NaAg2 (Fd-3m) by PBEsol → a 7.846 Å, density 6.565 g/cc, mean nearest-neighbour (NN) spacing 2.934 Å; vs measured: a = 7.91 Å (MgCu2 type)
CaMg2Sb2 (P-3m1) by PBEsol → a 4.642 Å, lattice constant c 7.463 Å, density 3.960 g/cc, mean nearest-neighbour (NN) spacing 2.920 Å, shortest bond length from Sb to its first coordination sphere 2.843 Å, distance from antimony to the furthest atom in its first coordination sphere 3.230 Å; vs measured: a = 4.66, c = 7.58 Å (CaAl2Si2 type, trigonal, literature diffraction), density 3.95 g/cm³ (Al2CaSi2 type, direct density measurement)
zircon-type hafnium silicate, at 3 GPa by PBEsol → a 6.549 Å, lattice constant c 5.948 Å, density 7.045 g/cc, mean nearest-neighbour (NN) spacing 1.705 Å, shortest bond length from Si to its first coordination sphere 1.625 Å, distance from silicon to the furthest atom in its first coordination sphere 1.625 Å; vs measured: HfSiO4 (hafnon, zircon type, I41/amd) at ambient pressure: density 7 g/cm³; HfSiO4 (zircon type (hafnon), I41/amd) at ambient pressure: a = 6.581 Å (synthetic)
beta1-Cu3Al (Fm-3m) by PBEsol → a 5.767 Å, density 7.536 g/cc, mean nearest-neighbour (NN) spacing 2.497 Å; vs measured: a = 5.84 Å (DO_3)